Computed values

Task: estimate the DFT (r2SCAN) result for Sn₂AgCa₈ in C2/m, #12.
Answer: average net Bader charge per Ca atom 1.16 e, average net Bader charge per Ag atom -3.58 e and average net Bader charge per Sn atom -2.84 e

Q: What does r2SCAN+rVV10 give for Na2UNp2S6 in C2/m?
A: The valence band effective density of states Nv at room temperature is 3.7e+19 cm^-3, the energy separation to the next valence band of the same spin is 0.31 eV and the ΔE to VB top of opposite spin is 2.20 eV.

Task: estimate the r2SCAN shifted to the HSE06 gap result for Cr₈Mn₃ZnS₁₆ in R3m, #160.
Answer: calculated onset energy in excess of the band gap Eg 0.27 eV, E_onset (direct absorption, α = 10/μm) 2.64 eV, α_dir(589 nm) 0.00 per μm and ideal solar cell efficiency η (thickness L = 0.5 μm, direct absorption) 13.5 %

Q: What does DFT (r2SCAN) give for GaAu₆Mg in P4/mmm, #123?
A: The CIELAB lightness L* is 81, the CIELAB a* is 4, the yellowness (b*) is 5 and the chroma C* is 6.

Q: What does DFT (r2SCAN) give for Sc4GaS2 in Cmcm?
A: The λ at the reflectance dip is 740 nm and the reflectance R(λ_dip) is 45 %.

Q: What does r2SCAN+rVV10 give for BiSnK₂ in Pbcm, #57?
A: The shortest Sn–Bi bond length is 3.04 Å and the shortest K–Bi bond length is 3.56 Å.

Task: estimate the DFT (r2SCAN) result for In₄Pt₄Ba₃ in Immm, #71.
Answer: unscreened Drude ħω_p 3.30 eV, lowest bare plasma energy over all polarisations 2.71 eV, energy of the lowest-lying plasmon 11.68 eV, absorptance averaged over the solar spectrum in the opaque limit 48 %, visible light transmittance of a 10 nm film 32 % and width of the hyperbolic region 0.00 eV

Q: What does r2SCAN+U give for Nb₃TiBa₄O₁₂ in Im3̄m, #229?
A: The net magnetic moment μ is 0.00 μB per atom.

Q: What does DFT (r2SCAN) give for AlMgBa in I4/mmm, #139?
A: The unscreened Drude ħω_p is 3.01 eV, the lowest bare plasma energy over all polarisations is 1.20 eV, the energy of the lowest-lying plasmon is 9.77 eV, the localised surface plasmon Q factor (−ε1/ε2) for 633 nm light is 0.19, the absorptance averaged over the solar spectrum in the opaque limit is 43 % and the visible light transmittance of a 10 nm film is 26 %.

Task: estimate the r2SCAN+rVV10 result for Bi₂PbCs₃ in Ibam, #72.
Answer: CIELAB lightness L* 67, CIELAB a* -1, yellowness (b*) -2 and chroma C* 2

Task: estimate the DFT (r2SCAN) result for AgCu3Cr8Se16 in R3m.
Answer: incompressibility 78 GPa

Task: estimate the DFT (r2SCAN) result for YNi2Si3 in I4/mmm.
Answer: stiffness matrix element C11 250 GPa, stiffness matrix element C12 39.6 GPa, stiffness matrix element C13 113 GPa, stiffness matrix element C33 252 GPa, stiffness matrix element C44 96.5 GPa and stiffness matrix element C66 65.4 GPa

Task: estimate the r2SCAN shifted to the HSE06 gap result for MgGeO3 in Pbca.
Answer: refractive index in the long-wavelength limit 1.72, high-frequency dielectric constant 2.97, real refractive index (589 nm) 1.74, double refraction at long wavelengths 0.021, refractive-index anisotropy at 589 nm 0.022 and constringence 52
As measured, MgGeO3 (phase not stated) has a refractive index of 1.741 (at 589 nm, least principal value).

Q: What does r2SCAN+rVV10 give for Pd₂AgBr₆ in C2/c, #15?
A: The distance to the convex hull is 47 meV atom⁻¹, the cohesive energy per atom is 2.67 eV/atom and the volumetric mass density is 5.63 g cm⁻³.

Task: estimate the r2SCAN+rVV10 shifted to the HSE06 gap result for HgIBr in Cmc21.
Answer: real part of the refractive index for E ∥ a at 589 nm 2.09, real part of the refractive index for E ∥ b at 589 nm 2.44 and c-axis refractive index at 589 nm 2.40

Task: estimate the DFT (r2SCAN) result for AuAgCu₂ in P4/mmm, #123.
Answer: shortest Cu–Ag bond length 2.69 Å and shortest Cu–Au bond length 2.69 Å

Q: What does r2SCAN+rVV10 shifted to the HSE06 gap give for TlPuSn2Cl8 in P-1?
A: The 589 nm refractive index along an indicatrix axis inclined at 25° to a is 1.88, the refractive index at 589 nm for light polarized at 37° to b is 1.91 and the refractive index at 22° from [001] at a wavelength of 589 nm is 1.94.

Task: estimate the r2SCAN+U result for Ba3Mo2O2(PO4)4 in P-1.
Answer: Pugh's ratio B/G 1.64, longitudinal speed of sound 4.54 km s⁻¹, S-wave velocity VS 2.63 km s⁻¹, Debye-averaged speed of sound 2.92 km s⁻¹, Debye temperature θD 356 K and glass limit of κ_lat 0.91 W/m-K

Task: estimate the r2SCAN+rVV10 result for SrAg₂Rb₂I₆ in C2/m, #12.
Answer: atomic volume 43.5 A^3/atom

Q: What does DFT (r2SCAN) give for Ag₄LaSr₃ in P4/mmm, #123?
A: The shortest La–Ag bond length is 3.25 Å and the shortest Sr–Ag bond length is 3.36 Å.

Task: estimate the r2SCAN+rVV10 result for C₁₆H₃₂O₄ in P1̄, #2.
Answer: shortest C–H bond length 1.09 Å, C–C nearest-neighbor distance 1.33 Å and shortest C–O bond length 1.40 Å

Q: What does DFT (r2SCAN) give for Ru₆TiSc₅ in Cmmm, #65?
A: The λ at the reflectance dip is 720 nm and the reflectance R(λ_dip) is 32 %.

Q: What does r2SCAN+rVV10 give for rock-salt YSb?
A: The formation energy per atom is -1.41 eV/atom.
As measured, it has a formation enthalpy of -1.292 eV/atom (powder, high-temperature direct synthesis calorimetry).

Q: What does r2SCAN+U give for VLiNa₂Cl₆ in R3, #146?
A: The effective mass of holes in the a–b plane is 5.2 m_0 and the mh* (∥ c) is 19 m_0.

Q: What does r2SCAN+SOC give for C₂₂H₂₈Br₂N₄O₂PdS₂ in P1̄, #2?
A: The SOC-corrected r2SCAN band gap is 2.21 eV.

Task: estimate the r2SCAN+U result for CaNi2O4 in I41/amd.
Answer: modulus of the nickel nuclear quadrupole coupling e²Qq/h 5.36 MHz, highest pure quadrupole resonance frequency of nickel 3.03 MHz, electric field gradient Vzz at O -9.06 ×10²¹ V/m², asymmetry parameter of the electric field gradient at O 0.13, modulus of the oxygen nuclear quadrupole coupling e²Qq/h 5.61 MHz and highest pure quadrupole resonance frequency of oxygen 1.68 MHz

Task: estimate the DFT (r2SCAN) result for Co₃Mn in P4/mmm, #123.
Answer: spontaneous magnetization 2.31 T and spin polarisation P(EF) -59 %
When Co0.75Mn0.25 (alloy, Fm-3m) is measured, the saturation moment per atom is 0.5 μB (magnetisation).

Task: estimate the r2SCAN+rVV10 shifted to the HSE06 gap result for C₁₀H₁₄O₂ in P2₁, #4.
Answer: refractive index in the long-wavelength limit 1.68, high-frequency dielectric constant 2.82, real refractive index (589 nm) 1.71, double refraction at long wavelengths 0.233, refractive-index anisotropy at 589 nm 0.263 and constringence 29

Task: estimate the r2SCAN+U result for IrMnBi₂O₈ in Cmmm, #65.
Answer: modulus of the manganese nuclear quadrupole coupling e²Qq/h 9.61 MHz and highest pure quadrupole resonance frequency of manganese 2.83 MHz

Task: estimate the r2SCAN+U result for Mn3O4 in C2/m.
Answer: average net Bader charge per Mn atom 1.72 e and average net Bader charge per O atom -1.29 e

Task: estimate the DFT (r2SCAN) result for Fe₂CeSi₂ in I4/mmm, #139.
Answer: ε2^inter(3 eV) 11 and ε2^inter(5 eV) 9.0

Task: estimate the DFT (r2SCAN) result for MgPtIn in P-62m.
Answer: plasma energy 5.29 eV, r.m.s. Fermi speed 7.86 ×10⁵ m/s, figure of merit ρ0λ 14.6 ×10⁻¹⁶ Ω m², lowest plasma frequency ωp 5.14 eV, Drude plasma energy (maximum over directions) 5.36 eV and ρλ product along the best axis 14.5 ×10⁻¹⁶ Ω m²